{"compound": "HfZrMo4O16", "space_group": "C2", "system": "+1% biaxial strain in the (001) plane", "method": "r2SCAN", "lattice constant a [Å]": 11.62, "lattice constant b [Å]": 7.935, "lattice constant c [Å]": 7.459, "density [g/cm³]": 5.239, "mean distance to the nearest neighbour [Å]": 1.831, "shortest distance from Hf to its first shell of neighbours [Å]": 2.122}
{"compound": "Sc5S6", "space_group": "C2/m", "method": "r2SCAN", "lattice constant a [Å]": 6.371, "lattice constant b [Å]": 11.02, "lattice constant c [Å]": 6.357, "density [g/cm³]": 3.294, "mean distance to the nearest neighbour [Å]": 2.586, "β of the conventional cell [°]": 109.5}
{"compound": "Al2W3Nb2Ta", "space_group": "C2", "method": "r2SCAN", "lattice constant a [Å]": 7.152, "lattice constant b [Å]": 7.173, "lattice constant c [Å]": 5.092, "density [g/cm³]": 12.36, "mean distance to the nearest neighbour [Å]": 2.605, "β of the conventional cell [°]": 90.32}
{"compound": "Co7Nb2", "space_group": "C2/m", "expt.": "a = 4.587, b = 8.151, c = 6.222 Å (synchrotron powder X-ray diffraction, on the paper's own axes)", "method": "PBEsol", "lattice constant a [Å]": 4.505, "lattice constant b [Å]": 7.960, "lattice constant c [Å]": 6.071, "density [g/cm³]": 9.518, "mean distance to the nearest neighbour [Å]": 2.366, "β of the conventional cell [°]": 106.5}
{"compound": "C2N2Te", "space_group": "Cmce", "system": "at 1.5 GPa", "method": "HSE06+D3", "lattice constant a [Å]": 9.057, "lattice constant b [Å]": 6.993, "lattice constant c [Å]": 12.78, "density [g/cm³]": 2.949, "mean distance to the nearest neighbour [Å]": 1.340, "shortest distance from Te to its first shell of neighbours [Å]": 2.080}
{"compound": "Ag6Ni", "space_group": "R-3m", "method": "r2SCAN", "lattice constant a [Å]": 4.527, "lattice constant c [Å]": 19.41, "density [g/cm³]": 10.21, "mean distance to the nearest neighbour [Å]": 2.706}
{"compound": "Ni2Pd", "space_group": "P-3m1", "system": "-0.75% biaxial strain in the (0001) plane", "method": "PBEsol", "lattice constant a [Å]": 2.578, "lattice constant c [Å]": 6.192, "density [g/cm³]": 10.43, "mean distance to the nearest neighbour [Å]": 2.470, "shortest distance from Ni to its first shell of neighbours [Å]": 2.416, "longest distance from Ni to its first shell of neighbours [Å]": 2.611}
{"compound": "SbSe", "space_group": "Imm2", "system": "-3% biaxial strain in the (010) plane", "method": "r2SCAN+D3(BJ)", "lattice constant a [Å]": 3.807, "lattice constant b [Å]": 14.42, "lattice constant c [Å]": 4.020, "density [g/cm³]": 6.042, "mean distance to the nearest neighbour [Å]": 2.664, "shortest distance from Sb to its first shell of neighbours [Å]": 2.664}
{"compound": "Al3Ni2Ru", "space_group": "P-3m1", "system": "+0.75% biaxial strain in the (11-20) plane", "method": "r2SCAN", "lattice constant a [Å]": 4.123, "lattice constant c [Å]": 5.089, "density [g/cm³]": 6.678, "mean distance to the nearest neighbour [Å]": 2.500, "shortest distance from Ni to its first shell of neighbours [Å]": 2.486, "longest distance from Ni to its first shell of neighbours [Å]": 2.555}
{"compound": "Cr3WNb4N4", "space_group": "Amm2", "system": "+0.5% uniaxial strain along [100]", "method": "r2SCAN", "lattice constant a [Å]": 3.050, "lattice constant b [Å]": 6.049, "lattice constant c [Å]": 14.94, "density [g/cm³]": 9.252, "mean distance to the nearest neighbour [Å]": 2.094, "shortest distance from N to its first shell of neighbours [Å]": 2.027}
{"compound": "AgAu2La8", "space_group": "C2/m", "method": "r2SCAN", "lattice constant a [Å]": 19.32, "lattice constant b [Å]": 5.296, "lattice constant c [Å]": 7.192, "density [g/cm³]": 7.685, "mean distance to the nearest neighbour [Å]": 3.067, "β of the conventional cell [°]": 108.7}
{"compound": "Pd12W2V", "space_group": "I4/m", "method": "r2SCAN", "lattice constant a [Å]": 6.219, "lattice constant c [Å]": 11.44, "density [g/cm³]": 12.73, "mean distance to the nearest neighbour [Å]": 2.712}
{"compound": "HCl", "space_group": "Pnma", "system": "at 1.5 GPa", "expt.": "HCl (β, Fm-3m) at ambient pressure: density 1.47 g/cm³ (107 K)", "method": "HSE06+D3", "lattice constant a [Å]": 5.071, "lattice constant b [Å]": 5.684, "lattice constant c [Å]": 4.751, "density [g/cm³]": 1.768, "mean distance to the nearest neighbour [Å]": 1.297, "shortest distance from Cl to its first shell of neighbours [Å]": 1.297}
{"compound": "InAl5PAs5", "space_group": "P3m1", "method": "r2SCAN", "lattice constant a [Å]": 4.026, "lattice constant c [Å]": 19.93, "density [g/cm³]": 3.889, "mean distance to the nearest neighbour [Å]": 2.464}
{"compound": "AlGa2NAs2", "space_group": "P3m1", "method": "r2SCAN", "lattice constant a [Å]": 3.752, "lattice constant c [Å]": 18.49, "density [g/cm³]": 4.867, "mean distance to the nearest neighbour [Å]": 2.193}
{"compound": "IrBa2O4", "space_group": "I4/mmm", "system": "+2% biaxial strain in the (001) plane", "expt.": "unstrained IrBa2O4 (K2NiF4-type layered perovskite, tetragonal, I4/mmm): a = 4.03, c = 13.333 Å", "method": "r2SCAN", "lattice constant a [Å]": 4.103, "lattice constant c [Å]": 13.19, "density [g/cm³]": 7.938, "mean distance to the nearest neighbour [Å]": 2.220, "shortest distance from O to its first shell of neighbours [Å]": 2.052, "longest distance from O to its first shell of neighbours [Å]": 2.055}
{"compound": "Ti2STe3", "space_group": "Pm", "method": "r2SCAN+rVV10", "lattice constant a [Å]": 6.398, "lattice constant b [Å]": 3.677, "lattice constant c [Å]": 6.596, "density [g/cm³]": 5.464, "mean distance to the nearest neighbour [Å]": 2.592, "β of the conventional cell [°]": 90.84}
{"compound": "La2InO2", "space_group": "I4/mmm", "system": "-0.8% biaxial strain in the (001) plane", "method": "r2SCAN", "lattice constant a [Å]": 4.011, "lattice constant c [Å]": 15.12, "density [g/cm³]": 5.798, "mean distance to the nearest neighbour [Å]": 2.648, "shortest distance from In to its first shell of neighbours [Å]": 3.806, "longest distance from In to its first shell of neighbours [Å]": 4.279}
{"compound": "W3V4", "space_group": "I4/mmm", "method": "r2SCAN", "lattice constant a [Å]": 3.076, "lattice constant c [Å]": 21.31, "density [g/cm³]": 12.44, "mean distance to the nearest neighbour [Å]": 2.642}
{"compound": "G-phase Al12Mn", "system": "-0.75% uniaxial strain along [111]", "expt.": "unstrained Al12Mn (1/0 cubic approximant, Im-3): a = 7.5 Å", "method": "r2SCAN", "lattice constant a [Å]": 7.395, "density [g/cm³]": 3.111, "mean distance to the nearest neighbour [Å]": 2.637, "shortest distance from Al to its first shell of neighbours [Å]": 2.630, "longest distance from Al to its first shell of neighbours [Å]": 2.887, "mean transverse strain [%]": 0.144}
{"compound": "C16H8N2", "space_group": "P-1", "expt.": "a = 3.798, b = 8.391, c = 9.099 Å (103 K, X-ray diffraction, on the paper's own axes)", "method": "HSE06+D3", "lattice constant a [Å]": 3.872, "lattice constant b [Å]": 8.372, "lattice constant c [Å]": 9.068, "density [g/cm³]": 1.385, "mean distance to the nearest neighbour [Å]": 1.168, "shortest distance from N to its first shell of neighbours [Å]": 1.157}
{"compound": "Ga4B3As7", "space_group": "R3m", "system": "-2% biaxial strain in the (0001) plane", "method": "HSE06", "lattice constant a [Å]": 3.663, "lattice constant c [Å]": 65.57, "density [g/cm³]": 5.465, "mean distance to the nearest neighbour [Å]": 2.195, "shortest distance from As to its first shell of neighbours [Å]": 2.067, "longest distance from As to its first shell of neighbours [Å]": 2.444}
{"compound": "NiPt2Fe3Mn2", "space_group": "Pmm2", "method": "PBEsol", "remark": "not the ground state", "lattice constant a [Å]": 3.579, "lattice constant b [Å]": 5.312, "lattice constant c [Å]": 5.279, "density [g/cm³]": 12.02, "mean distance to the nearest neighbour [Å]": 2.577}
{"compound": "NaCu2LaP2", "space_group": "P-3m1", "method": "r2SCAN", "lattice constant a [Å]": 4.056, "lattice constant c [Å]": 7.992, "density [g/cm³]": 5.118, "mean distance to the nearest neighbour [Å]": 2.574}